Computed values

| formula | symmetry | system | functional | remark | result | experimental value |
|---|---|---|---|---|---|---|
| BeZnS2 | - | (010) film, about 12 Å thick ({10-10} on the underlying hexagonal axes), with Te for the outermost S | HSE06 | - | theoretical Eg (direct) 2.203 eV | - |
| (110) tetragonal Mg2STe surface | I-42d | 10.7 Å film | TPSS | - | theoretical Eg (direct) 2.756 eV | - |
| (110) orthorhombic LaTaN2O surface | Pmc21 | 9.9 Å film | HSE06 | - | theoretical Eg (direct) 3.024 eV | bulk LaTaN2O (alloy, Imma): band gap = 2.0 eV (optical measurement) |
| (110) monoclinic AlBiS2 surface | P2/c | 9.6 Å film | HSE06 | - | theoretical Eg (direct) 1.336 eV | - |
| (010) monoclinic Pb3SnSe2Te2 surface | Cm | 4.4 Å film | HSE06 | - | theoretical Eg (direct) 1.803 eV | - |
| monoclinic CaCdI4 | C2/m | 2D sheet, 1 layer | HSE06+D3 | - | theoretical Eg (direct) 3.649 eV; reciprocal of the direction-averaged inverse hole effective mass 0.828 mₑ | - |
| (010) monoclinic gallium(III) sulfide surface | Cm | 7.3 Å film | WC | doubtful: the cells may differ in a second way, such as a distortion that only some of them made, so their differences needn't come from the stated change | theoretical Eg (direct) 2.409 eV | bulk Ga2S3 (Cc): band gap = 3.2 eV |
| monoclinic InGaS2Se | Cm | - | PBEsol | - | theoretical Eg (direct) 0.374 eV | - |